Calculated properties

diamond cubic Sn ((110) biaxial strain, ε = +0.5%) was studied in HSE06 (remark: without LO-TO splitting), where its top zone-centre optical mode equals 194 cm^-1. Experimentally, Sn (alpha-Sn, diamond structure, Fd-3m) has a highest zone-centre phonon of 197 cm⁻¹ (film, Raman spectroscopy).
ordered In<sub>0.75</sub>Ga<sub>0.25</sub>P (space group P-43m) was studied in r²SCAN (remark: without LO-TO splitting), where its top zone-centre optical mode equals 335 cm^-1.
Within HSEsol, Pt<sub>3</sub>YP (space group P4mm) (-3% (001) biaxial strain, out-of-plane dimension fixed) (remark: without LO-TO splitting) is found to have a top zone-centre optical mode of 508 cm^-1.
Within HSE06, AgY<sub>2</sub>NaSe<sub>4</sub> (space group P2/m) (-3% axial strain along [010] at fixed cross-section) (remark: without LO-TO splitting) is found to have a top zone-centre optical mode of 228 cm^-1.
Within PET-OMat-S (machine-learned potential), Ga2AlInAs3Sb (space group Cm) (biaxially strained by -1% in the (100) plane) (remark: without LO-TO splitting) is found to have a top zone-centre optical mode of 347 cm^-1.
Al<sub>2</sub>InScN<sub>4</sub> (space group R-3m) (at 5 GPa) was studied in PBEsol (remark: without LO-TO splitting), where its top zone-centre optical mode equals 736 cm^-1.
HfSc3Ga4Sb4 (space group I4mm) (on the lattice of HfTi3Ga4Sb4) was studied in PBEsol (remark: without LO-TO splitting), where its top zone-centre optical mode equals 314 cm^-1.
CdKSbI<sub>5</sub>Br (space group P1) was studied in PET-MAD-S 1.6+D3(BJ) (machine-learned potential) (remark: without LO-TO splitting), where its top zone-centre optical mode equals 158 cm^-1.
Ru<sub>2</sub>WNbTa<sub>2</sub> (space group Cmmm) (at 10 GPa) was studied in HSE06 (remark: without LO-TO splitting), where its top zone-centre optical mode equals 261 cm^-1.
Within PBEsol, MoWN (space group P4/nmm) (remark: without LO-TO splitting) is found to have a top zone-centre optical mode of 594 cm^-1.
Within PBEsol, ordered WSi<sub>0.75</sub>Ge<sub>0.25</sub> (space group C2/m) (remark: doubtful: it relaxed to a cell whose proportions differ from the given one's by over 8%; without LO-TO splitting) is found to have a top zone-centre optical mode of 445 cm^-1.
Within PET-OMat-S (machine-learned potential), Al<sub>3</sub>B<sub>2</sub>As<sub>5</sub> (space group R3m) (+2.4% (10-10) biaxial strain, out-of-plane dimension fixed) (remark: without LO-TO splitting) is found to have a top zone-centre optical mode of 624 cm^-1.
Within r²SCAN, Hg<sub>3</sub>K<sub>3</sub>Rb<sub>3</sub>Te<sub>2</sub>Se (space group Imm2) (at 2 GPa) (remark: without LO-TO splitting) is found to have a top zone-centre optical mode of 131 cm^-1.
Within PET-MAD-S 1.6 (machine-learned potential), A15 GaV<sub>3</sub> (space group Pm-3n) (sheared by +5.4% between the [110] and [001] axes) (remark: without LO-TO splitting) is found to have a top zone-centre optical mode of 258 cm^-1.
Within PBEsol, CdMg<sub>3</sub>S<sub>3</sub>Se (space group Cm) (remark: without LO-TO splitting) is found to have a top zone-centre optical mode of 339 cm^-1.
Within PET-OMAD-S (machine-learned potential), Cs2Mg2Si2O7 (space group P-31m) (remark: without LO-TO splitting) is found to have a top zone-centre optical mode of 844 cm^-1.